When tetragonal Hf3NbC2N2 (space group P4mm) is calculated with SCAN, the mean density of states in a window of roughly ±0.2 eV centred on E_F is 0.243 states/eV per atom.
When monoclinic Zr2CoSi2 (space group C2/m) (-0.8% strain applied along the [010] axis) is calculated with DFT (LDA), the mean density of states in a window of roughly ±0.2 eV centred on E_F is 0.723 states/eV per atom.
We ran DFT (r2SCAN) on Ti3Fe2Zn (space group P4/mmm) and found that its mean density of states in a window of roughly ±0.2 eV centred on E_F is 0.351 states/eV per atom.
When monoclinic strontium metaplumbate (space group C2/m) is calculated with WC (remark: doubtful: it includes the strain energy of another functional's geometry), the E_form is -1.75 eV/atom. In experiments on SrPbO3 (Pnma), the formation enthalpy is -949.4 kJ/mol (powder, 298.15 K, isoperibol solution calorimetry in 6M HCl).
When tetragonal Fr2MoOI5 (space group I4mm) is calculated with r2SCANh (remark: not the ground state), the cell volume per atom is 44.2 A^3/atom.
When monoclinic Hf2ZrN (space group C2) is calculated with DFT (r2SCAN), the E_form is -1.05 eV/atom.
When orthorhombic InGa2SbAs4 (space group Pmm2) (at the lattice parameters of InGa2AlAs4) is calculated with DFT-PBEsol, the mean density of states in a window of roughly ±0.2 eV centred on E_F is 0.372 states/eV per atom.
When cubic Ba2YAsO6 (space group Fm-3m) is calculated with DFT (r2SCAN) (remark: doubtful), the hole effective mass (harmonic mean over directions) is 1.458 m0.
We ran hybrid DFT (HSE06) on NiAg3 (space group P4/mmm) and found that its lowest optical-branch frequency at the BZ center (negative for an imaginary mode) is 91.09 cm⁻¹.
We ran DFT (r2SCAN) on rhombohedral RbNa2LaI6 (space group R3) (remark: without LO-TO splitting) and found that its maximum zone-center phonon frequency (no LO-TO splitting) is 149 cm⁻¹.
We ran DFT-PBEsol on In2GaNSb2 (space group P3m1) and found that its E_form is 0.20 eV/atom.
We ran r2SCAN+rVV10 on YRhAl5 (space group P4/mmm) and found that its mean density of states in a window of roughly ±0.2 eV centred on E_F is 0.250 states/eV per atom.
When cubic copper(I) tetracyanoborate (space group P-43m) (biaxially strained by -1.6% in the (001) plane) is calculated with evGW@r2SCAN, the calculated electronic band gap is 6.29 eV.
When tetragonal Ba2CdWO6 (space group I4/m) is calculated with DFT-PBEsol, the elastic modulus C33 is 210.7 GPa, the elastic modulus C44 is 22.56 GPa, the VRH Poisson's ratio is 0.369, the longitudinal wave velocity of the polycrystalline aggregate is 4.854 km s⁻¹, the transverse elastic wave velocity in the polycrystal is 2.213 km s⁻¹ and the θ_D from the mean sound velocity is 305.6 K.
When tetragonal HfPtO4 (space group I41md) is calculated with WC (remark: doubtful: it includes the strain energy of another functional's geometry), the E_form is -2.01 eV/atom.
We ran mBJ on monoclinic Pb4SnTe5 (space group C2/m) and found that its calculated min. direct gap is 0.941 eV. As measured, Pb0.8Sn0.2Te (alloy, Fm-3m) has a band gap of 0.21 eV (300 K, p-type, electrolyte contact, near-surface region, capacitance-voltage extrapolation).
When triclinic Cd2MgZn3Te6 (space group P1) is calculated with DFT (LDA), the hole effective mass (harmonic mean over directions) is 0.210 m0.
We ran hybrid DFT (HSE06) on GaAl4BAs6 (space group Cm) and found that its E_form is -0.41 eV/atom.
When cubic AuSb (space group Fm-3m) is calculated with DFT-PBEsol (remark: doubtful: two programs disagree under PBEsol), the bulk resistivity at room temperature is 10.0 uOhm cm.
We ran HSE06+D3(BJ) on monoclinic ZrMoS4 (space group Pm) (biaxially strained by +1.5% in the (001) plane) and found that its lowest optical-branch frequency at the BZ center (negative for an imaginary mode) is 117.3 cm⁻¹.
We ran DFT (r2SCAN) on trigonal K3ClBr2 (space group P-3m1) (under 1 GPa) and found that its lowest optical-branch frequency at the BZ center (negative for an imaginary mode) is 65.45 cm⁻¹, its ε_∞ (isotropic average) is 2.443, its zero-frequency electronic refractive index (directional average) is 1.563 and its signed birefringence (n_ε − n_ω) is -0.002.
When tetragonal KSe8 (space group I-4m2) is calculated with MACE-MPA-0 (machine-learned potential), the E_form is -0.16 eV/atom.
When NbTe2Br2 (space group P-1) (on the lattice of NbSe2Br2) is calculated with SevenNet-l3i5+D3(BJ) (machine-learned potential) (remark: without LO-TO splitting), the maximum zone-center phonon frequency (no LO-TO splitting) is 245 cm⁻¹.
We ran DFT (r2SCAN) on B8P3As4Sb (space group Pm) (remark: doubtful) and found that its static relative permittivity is 9.6.
When orthorhombic strontium molybdate(VI) (space group Cmcm) is calculated with DFT-PBEsol, the arithmetic mean of the Voigt and Reuss shear moduli is 17.86 GPa, the Young's modulus (Voigt–Reuss–Hill average) is 47.53 GPa, the VRH Poisson's ratio is 0.330, the longitudinal wave velocity of the polycrystalline aggregate is 4.101 km s⁻¹ and the transverse elastic wave velocity in the polycrystal is 2.064 km s⁻¹. As measured, SrMoO4 (I41/a) has a shear modulus of 33 GPa, a Young's modulus of 87 GPa, a Poisson's ratio of 0.278 (298 K, Hill average from single-crystal elastic constants, ultrasonic pulse), a longitudinal speed of sound of 5.106 km/s (298 K, Hill average from single-crystal elastic constants, ultrasonic pulse) and a transverse speed of sound of 2.83 km/s (298 K, Hill average from single-crystal elastic constants, ultrasonic pulse).
When tetragonal TiPd2Sb (space group P4/mmm) is calculated with PET-OMAD-S (machine-learned potential), the compression modulus is 153 GPa.
When NaCl-type cadmium(II) sulfide (+1% strain applied along the [111] axis) is calculated with hybrid DFT (HSE06), the calculated min. direct gap is 2.520 eV. In the lab, unstrained CdS (greenockite, P63mc) shows a band gap of 2.4 eV.
When monoclinic BaAu2SnS2Se2 (space group C2) (at the lattice parameters of BaAg2SnS2Se2) is calculated with DFT-PBEsol (remark: without LO-TO splitting), the maximum zone-center phonon frequency (no LO-TO splitting) is 324 cm⁻¹.
When tetragonal Ag2AlSn (space group P4/mmm) is calculated with hybrid DFT (HSE06), the calculated electronic band gap is 0.00 eV.
When monoclinic CsRbGe2F6 (space group Pm) is calculated with N12, the calculated electronic band gap is 3.95 eV.
We ran HISS+SOC on trigonal GaAl3AsSb3 (space group P3m1) and found that its calculated electronic band gap is 0.26 eV.
When tetragonal CdHg2Zn2Se5 (space group I-4m2) (biaxially strained by -1% in the (001) plane) is calculated with DFT-PBEsol, the cell volume per atom is 25.8 A^3/atom.